formula & symmetry & case & method & remark & result & experiment \\
\hline
tantalum vanadium carbide (Ta₂VC₃) & P6̄ & - & vdW-DF-cx & - & compression modulus 263 GPa & - \\
4H-SiC & - & - & HSE06+D3(BJ) & - & calculated bandgap energy 3.19 eV & band gap 3.25 eV (4H, 300 K) \\
ZnYPO & R3̄m & - & PBEsol & - & unit-cell parameter a 3.848 Å; lattice parameter c 29.99 Å; volumetric mass density 5.213 g cm⁻³; nearest-neighbor distance averaged over all atoms 2.295 Å; shortest Y–X distance (X in the first shell) 2.237 Å; longest Y–neighbour distance in the first coordination sphere 2.290 Å & a = 3.883 Å \\
Y3ScCu4 & Im-3m & +1% biaxial strain in the (111) plane & PBEsol & - & calculated bandgap energy 0.00 eV & - \\
Bi₂AsSe₃ & P3m1 & - & PBE+D3(BJ) & - & volumetric mass density 7.565 g cm⁻³; nearest-neighbor distance averaged over all atoms 2.839 Å; unit-cell parameter a 4.081 Å; lattice parameter c 22.22 Å; average first-shell bond length around the As site 2.787 Å & - \\
hafnium niobium nitride (HfNb₂N₃) & P2/m & at 10 GPa & r²SCAN & - & longest Hf–neighbour distance in the first coordination sphere 2.216 Å; dilatation ΔV/V -3.028 % & - \\
SnSSe & - & sheet & PET-MAD-S 1.6 (machine-learned potential) & - & mean in-plane stiffness (2D Young's modulus) 61.61 N/m & - \\
ZrSi₂C₂Sn & Imm2 & - & PBE & - & V/N 15.9 Å³ per atom & - \\
zinc oxide (ZnO) & F4̄3m & - & PBE & - & reciprocal of the direction-averaged inverse hole effective mass 0.371 m_0 & ZnO (wurtzite, P63mc): hole mass 0.59 m_e \\
Co2SiO4 & Fd-3m & +2.4% biaxial strain in the (110) plane, other dimensions held & PBEsol & - & net spin moment 0.86 μB per atom & - \\
NbZr₂CN₂ & Cm & Cm order with 56% unlike pairs & LDA & doubtful: it includes the strain energy of another functional's geometry & ΔEf -1.36 eV per atom & - \\
TiSiO₄ & C2 & - & PW91 & - & average electron effective mass 2.25 m_0 & - \\